DFT results

r2SCAN predicts that Tl3BiO3 (space group Cm) has an electronic contribution to the dielectric constant from r2SCAN of 6.77.
PET-MAD corrected by r²SCAN+rVV10, by classical dynamics gives tetragonal Cs₃Ag₃I₂Br₄ (space group I4̄m2) (element: Ag, temperature: 600, vacancies: 0) a log Ag tracer diffusivity (or upper bound) in the defect-free crystal at 600 K of -4.78 log₁₀ of cm²/s and a log σ_ion (or upper bound) for Ag in the ideal lattice from DFT-corrected MLIP MD at T = 600 K of -0.42 S/cm.
r2SCAN gives tetragonal YTa₅Ru₄ (space group P4/mmm) (spin polarization neglected) a cell volume per atom of 17 Å³ per atom.
r²SCAN+U gives tetragonal KMnO₃ (space group P4mm) (remark: the magnetic order is undecided) a maximum atomic magnetic moment μ_max of 2.08 μB, a μ_0M_s of 0.49 T, a magnitude of the spin polarization at the Fermi level of 13 % and a min(E_non-FM) − EFM of 0.0 meV per magnetic atom.
r2SCAN predicts that Ca2Gd3Pt2Sb (space group I-42m) has a computed energy band gap of 0.0 eV.
Our DFT code (r²SCAN) gives germanium doped with 10^20.45 gallium atoms/cm³ and 10^20 tin atoms/cm³ at a growth temperature of 750 °C a base-10 logarithm of the hole concentration per cm³ of 20.45, a log₁₀ of the solute saturation concentration in cm⁻³ of 20.85 and a chemical potential excess over saturation of -0.298 eV.
r²SCAN+rVV10 gives rhombohedral TlZrTe₂ (space group R3̄m) a D_calc of 7.59 g/cm3, a formation energy ΔEcp relative to the most competing phases of 41 meV/atom, a cohesion energy of 4.10 eV atom⁻¹ and a DOS at EF of 0.68 per eV per atom.
PBE predicts that orthorhombic KTl₂O₂F₃ (space group Cmcm) has a cell volume per atom of 18 Å³ per atom.
VASP (PBEsol) gives SiGe:Ga (41% Ge, N_Ga = 10^20 cm⁻³, T_growth = 400 °C) (remark: an upper limit) a common logarithm of the compensating charge per cubic centimetre of 12.
Our DFT code (r²SCAN) predicts that cadmium-doped GaAs containing 25 mol% AlAs, with a dopant concentration of 10^18.55 cm⁻³, grown at 400 °C and anion share 0.39 (remark: in holes, at the solubility limit) has a base-10 logarithm of the doping limit per cm³ of 17.48.
r2SCAN gives tetragonal NaScO₂ (space group I4₁/amd) a heat of formation of -3.0 eV atom⁻¹.
PBEsol gives orthorhombic Tm₂Ni₄ZnIn (space group Pmm2) (remark: 4f moments left out) a total magnetic moment per atom of 0.0 μB per atom.
r²SCAN+rVV10 gives orthorhombic zirconium pentatelluride (space group Cmcm) a total magnetic moment per atom of 0.0 μB per atom.
r2SCAN predicts that orthorhombic thallic phosphate (space group Pnma) has a heat of formation of -1.8 eV atom⁻¹.
r²SCAN+rVV10 gives hexagonal KSrSb (space group P6₃/mmc) a total magnetic moment per atom of 0.0 μB per atom.
HSE06 gives half-Heusler yttrium palladium bismuthide (space group F4̄3m) a computed energy band gap of 0.3 eV. Experiment gives it a band gap of 0.1 eV (4.6 K, scanning tunnelling spectroscopy).
r2SCAN predicts that the (100) face of monoclinic Ba₂Ni₂Ga₃Al (space group Cm) (spin polarization neglected) has a specific surface energy of 0.7 J m⁻².
HSE06 predicts that rhombohedral caesium germanium chloride has a computed Eg^dir of 2.43 eV.
r2SCAN gives the (100) face of cubic ThRu₃C (space group Pm3̄m) a specific surface energy of 2.2 J m⁻².
r2SCAN gives tetragonal SrCa₂SnO (space group P4/mmm) a heat of formation of -1.7 eV atom⁻¹.
PET-OMat, on slabs that it relaxed and DFT didn't gives tetragonal NbSiAs (space group P4/nmm) a ⟨γ⟩_Wulff (MLIP-only slab relaxation) of 1.26 J m⁻², a percentage of total facet area on the dominant form of the equilibrium habit, from slabs relaxed by a machine-learned force field (MLFF) alone of 41 %, an equilibrium morphology flatness (slabs optimized with a machine-learning force field alone) of 1.92, an equilibrium crystal shape (ECS) elongation from MLIP-only slab relaxations of 1 and a Wulff shape sphericity from slabs relaxed only with a machine-learned potential of 0.87.
r2SCAN gives tetragonal LaPdBi (space group P4/nmm) a heat of formation of -0.6 eV atom⁻¹.
HSE06 defect energies with mass action gives niobium-doped WS₂ with a dopant concentration of 10^20.1 cm⁻³, grown at 1100 °C and anion share 0.8 (remark: in holes, at the solubility limit) a base-10 logarithm of the doping limit per cm³ of 20.66.
Our DFT code (r²SCAN) gives the diamond C(111):F surface (ε = +2%) an ionization potential of 7.99 eV and a vacuum level relative to the conduction band minimum of 3.74 eV.
HSE06 gives Y2Te2S (space group Immm) a computed Eg^dir of 0.99 eV.
r²SCAN+rVV10 predicts that monoclinic NaY₂GaSe₄ (space group C2/m) has a D_calc of 4.75 g/cm3, a formation energy ΔEcp relative to the most competing phases of 67 meV/atom and a cohesion energy of 4.66 eV atom⁻¹.
r2SCAN predicts that trigonal Hf₂Hg₂O (space group P3̄m1) has a heat of formation of -1.0 eV atom⁻¹.
r2SCAN predicts that triclinic Cu₂Al₂HTe₄ (space group P1) (remark: the magnetic order is undecided) has a total magnetic moment per atom of 0.0 μB per atom.
r²SCAN-D4 gives CHA-type SiO2 with 2 CH2 bridges a stiffness under uniform strain of 45.2 GPa and a H₂O binding energy (BE) of 35.9 kJ mol⁻¹.
r²SCAN+rVV10 gives the (001) face of orthorhombic RhPdAs (space group Pnma) a work function φ of 4.8 eV.
r2SCAN predicts that orthorhombic bismuth metasilicate (space group Cmc2₁) has an ECS flatness of 1.02, a fractional area of the dominant set of symmetry-equivalent faces on the Wulff polyhedron of 52 %, an area-weighted mean surface energy from the Wulff construction of 0.81 J m⁻² and an E_f of a 5 nm nanoparticle of -1.888 eV atom⁻¹.
RPBE adsorption energies and vibrations in a desorption rate by detailed balance gives a layer of Rh₃Cu on the (111) face of iridium (strain −0.3%, temperature 180 °C) a temperature of desorption of 490 K.